{"compound": "ordered Hf0.5Ti1.5N (0 1 0) surface", "space_group": "Amm2, no. 38", "system": "3.5 Å thick film", "method": "DFT-r2SCAN", "theoretical band-gap energy [eV]": 0.00}
{"compound": "BiSbSeTe2", "system": "two-dimensional structure", "method": "DFT-HSE06", "theoretical band-gap energy [eV]": 1.12}
{"compound": "LiAl5O8", "space_group": "Pmna", "method": "HSEsol", "theoretical band-gap energy [eV]": 6.85}
{"compound": "potassium tetrachloroaurate (1 0 0) surface", "space_group": "I4/mcm, no. 140", "system": "10.6 Å thick film", "method": "PW91", "theoretical band-gap energy [eV]": 1.29}
{"compound": "Sc2InN3", "space_group": "P-3m1, no. 164", "method": "HSEsol", "theoretical band-gap energy [eV]": 2.07}
{"compound": "zinc-blende GaAs", "space_group": "F-43m", "system": "(110) surface, 12.2 Å film", "method": "SCAN", "theoretical band-gap energy [eV]": 1.01, "expt.": "bulk GaAs (ZnS type, F-43m): band gap 1.35 eV (298 K)"}
{"compound": "wurtzite cadmium telluride", "space_group": "P63mc, no. 186", "method": "HSE06@PBE", "theoretical band-gap energy [eV]": 1.29, "expt.": "CdTe (P63mc): band gap 1.47 eV (film, UV-Vis absorption)"}
{"compound": "beta-NaFeO2-type lithium thiogallate (0 1 0) surface", "system": "7.9 Å thick film", "method": "HSE06@PBE", "theoretical band-gap energy [eV]": 4.03, "expt.": "bulk LiGaS2 (orthorhombic Pna21): band gap 4.15 eV (single crystal, optical absorption)"}
{"compound": "Mg2Pt3O8", "space_group": "R-3m, no. 166", "method": "DFT-PBEsol", "theoretical band-gap energy [eV]": 1.70}
{"compound": "In6P5As", "space_group": "R3, no. 146", "method": "HSE06@PBE", "theoretical band-gap energy [eV]": 0.92}
{"compound": "NaCl-type calcium selenide", "method": "DFT-HSE06", "theoretical band-gap energy [eV]": 3.00, "expt.": "band gap 3.85 eV"}
{"compound": "rock-salt cesium fluoride", "space_group": "Fm-3m, no. 225", "method": "RPBE", "theoretical band-gap energy [eV]": 5.32, "expt.": "band gap 9.9 eV (rocksalt)"}
{"compound": "Cu2NI (1 0 0) surface", "space_group": "C2, no. 5", "system": "9.4 Å thick film", "method": "DFT-PBEsol", "theoretical band-gap energy [eV]": 0.00}
{"compound": "RuNbO4", "space_group": "F222, no. 22", "method": "HSE03", "theoretical band-gap energy [eV]": 0.00}
{"compound": "ordered In0.5Ga0.5N (10-10) surface", "space_group": "R-3m, no. 166", "system": "3.7 Å thick film", "method": "DFT-r2SCAN", "theoretical band-gap energy [eV]": 0.00, "expt.": "In0.5Ga0.5N (alloy, wurtzite, P63mc): band gap 1.75 eV (film, 295 K, optical absorption)"}
{"compound": "ordered Sn0.5Si0.5O2", "space_group": "Pmn21, no. 31", "method": "HSE06+D3(BJ)", "theoretical band-gap energy [eV]": 3.49}
{"compound": "ordered GeSe0.5Te0.5", "space_group": "P21/m, no. 11", "system": "two-dimensional structure, 2L", "method": "HSE06@PBE", "remark": "doubtful: the cells may differ in a second way, such as a distortion that only some of them made, so their differences needn't come from the stated change", "theoretical band-gap energy [eV]": 0.64}
{"compound": "sphalerite (zinc sulfide)", "system": "(1 1 0) surface plane, 7.6 Å thick film", "method": "HSE06+D3(BJ)", "theoretical band-gap energy [eV]": 3.72, "expt.": "bulk ZnS (β, zincblende, F-43m): band gap 3.84 eV"}
{"compound": "3C-SiC", "space_group": "F-43m", "method": "DFT-HSE06", "theoretical band-gap energy [eV]": 2.26, "expt.": "band gap 2.2 eV (3C, bulk)"}
{"compound": "Heusler ZrCu2Al (1 1 0) surface", "system": "8.7 Å thick film", "method": "DFT-PBEsol", "theoretical band-gap energy [eV]": 0.00}
{"compound": "ordered Ga0.5Al0.5Sb0.25As0.75 (11-20) surface", "space_group": "R3m, no. 160", "system": "8.3 Å thick film", "method": "DFT-r2SCAN", "theoretical band-gap energy [eV]": 1.25}
{"compound": "zinc silicon nitride (11-20) surface", "space_group": "R-3m, no. 166", "system": "5.7 Å thick film", "method": "PBE+D3(BJ)", "theoretical band-gap energy [eV]": 1.14}
{"compound": "α-HGaO2 (0 1 0) surface", "system": "6.0 Å thick film", "method": "HSE06@PBE", "theoretical band-gap energy [eV]": 4.73, "expt.": "HGaO2 (α, orthorhombic, Pnma): optical gap 5.27 eV (direct allowed, sol-gel film on quartz annealed at 300 C, UV-VIS absorption)"}
{"compound": "ordered K1.5Na0.5SeO3", "space_group": "P-3, no. 147", "method": "WC", "theoretical band-gap energy [eV]": 4.31}
{"compound": "PbGeAs2", "space_group": "Cm, no. 8", "method": "HSEsol", "remark": "doubtful: the step to a band edge, which was taken from another method's bands, may not hold here", "theoretical band-gap energy [eV]": 0.00}
{"compound": "AlSb", "space_group": "I-4m2", "system": "(100) surface, 10.9 Å film", "method": "PW91", "theoretical band-gap energy [eV]": 0.00, "expt.": "bulk AlSb (zincblende, F-43m): band gap 1.62 eV"}
{"compound": "Ge2Sc2S5", "space_group": "P-3m1, no. 164", "system": "two-dimensional structure, 1 ML", "method": "rev-vdW-DF2", "theoretical band-gap energy [eV]": 1.03}
{"compound": "HfZrCl8", "space_group": "P2", "method": "GLLB-SC", "theoretical band-gap energy [eV]": 6.06}
{"compound": "ordered Zr0.5Ti0.5CoSb", "space_group": "P-4m2, no. 115", "method": "DFT-PBEsol", "theoretical band-gap energy [eV]": 1.00}
{"compound": "LiPd2Sn (1 1 0) surface", "space_group": "Fm-3m, no. 225", "system": "4.4 Å thick film", "method": "DFT-r2SCAN", "theoretical band-gap energy [eV]": 0.00}
{"compound": "BAs", "system": "(110) film, about 14 Å thick", "method": "DFT-PBE", "theoretical band-gap energy [eV]": 0.32}
{"compound": "ordered Na0.5Li0.5Se", "space_group": "P3m1, no. 156", "method": "revPBE", "theoretical band-gap energy [eV]": 0.30}